Calculated properties

compound, space group, functional, remark, volume per atom [Å^3/atom], lab value
orthorhombic Sc5SbSe4, Immm, MACE-MPA-0 (machine-learned potential), -, 21.5, -
monoclinic ScVAs2O8, C2/m, PET-OMat-S (machine-learned potential), -, 12.8, -
orthorhombic TaNi3Pd3Al, Fmm2, PET-OMat-S (machine-learned potential), -, 13.6, -
BaGaGe, P-6m2, DFT-PBEsol, -, 26.9, -
monoclinic Nb5V, C2/m, DFT-PBEsol, -, 16.8, -
rhombohedral Sr2RuCuO6, R3, DFT-PBEsol, -, 11.9, -
orthorhombic PdCu5Ag3, Imm2, MACE-MPA-0 (machine-learned potential), -, 14.5, -
rhombohedral LiMnCl3, R-3, DFT (LDA), -, 18.6, -
orthorhombic K4Au4Se7S, Imm2, hybrid DFT (HSE06), -, 28.3, -
BaRuIrO6, P312, DFT-PBEsol, -, 14.7, -
tetragonal CaMn4Ge6, I-42m, PET-OMat-S (machine-learned potential), -, 16.4, -
trigonal palladium trifluoride, P321, PET-MAD-S 1.6 (machine-learned potential), doubtful: it relaxed to a cell whose proportions differ from the given one's by over 8%, 14.4, volume = 13.03 Å³/atom (diffraction)
orthorhombic potassium hydrosulfide, Pmc2_1, DFT-PBEsol, -, 30.6, -
tetragonal lithium gallium selenide, P-4m2, DFT-PBEsol, -, 22.7, LiGaSe2 (Pna21): volume = 22.98 Å³/atom (diffraction)
rutile hafnium oxide, -, DFT-PBEsol, -, 12.5, HfO2 (P21/c): volume = 11.53 Å³/atom (diffraction)
tetragonal AgSbF4, P4/mmm, PBEsol+D3(BJ), -, 14.1, -
tetragonal FeRhCu2, I-4m2, DFT-PBEsol, -, 12.1, -
Ni3Fe3Cu2, Cmmm, hybrid DFT (HSE06), -, 11.9, -
tetragonal Ti5Co4Al, P4/mmm, DFT-PBEsol, -, 13.4, -
tetragonal Al2ScCd, I4/mmm, r2SCAN-L, -, 18.6, -
Ag4Cu, C2/c, DFT (r2SCAN), -, 16.2, -
monoclinic In2Ga2TeSe2S, Pm, PET-OMAD-S+D3(BJ) (machine-learned potential), -, 25.8, -
NbO2F, Imma, DFT (r2SCAN), -, 15.2, -
monoclinic AlGaGe2Se2, P2/m, rVV10, -, 25.4, -